DFT results

Within GGA-PBEsol, Hf$_3$VAl$_2$C$_2$ (P3m1) (remark: without LO-TO splitting) is found to have a maximum zone-center phonon frequency (no LO-TO splitting) of 632 cm^-1.
Within r²SCAN, Al7N3Sb4 (R3) (remark: without LO-TO splitting) is found to have a maximum zone-center phonon frequency (no LO-TO splitting) of 574 cm^-1.
Sr$_3$In (P4/mmm) was studied in GGA-PBEsol (remark: without LO-TO splitting), where its maximum zone-center phonon frequency (no LO-TO splitting) equals 102 cm^-1.
In experiments on unstrained TaNO (P21/c), the highest zone-centre phonon is 835 cm⁻¹ (powder, Raman at ambient conditions). gamma-TaNO ((100) in-plane biaxial strain of +2.4%) was studied in r²SCAN (remark: without LO-TO splitting), where its maximum zone-center phonon frequency (no LO-TO splitting) equals 959 cm^-1.
Within r²SCAN, Hf$_2$TiZr$_6$Ag$_3$ (Cmmm) ((001) in-plane biaxial strain of +3%) (remark: without LO-TO splitting) is found to have a maximum zone-center phonon frequency (no LO-TO splitting) of 211 cm^-1.
RhPd5 (P4/mmm) (-3% biaxial strain in the (100) plane, other dimensions held) was studied in PET-OMat-S (machine-learned potential) (remark: without LO-TO splitting), where its maximum zone-center phonon frequency (no LO-TO splitting) equals 250 cm^-1.
NbZrCN (R3m) was studied in HSE (remark: without LO-TO splitting), where its maximum zone-center phonon frequency (no LO-TO splitting) equals 640 cm^-1.
PdAuAgIn2 (P3m1) was studied in MACE-MPA-0 (machine-learned potential) (remark: without LO-TO splitting), where its maximum zone-center phonon frequency (no LO-TO splitting) equals 165 cm^-1.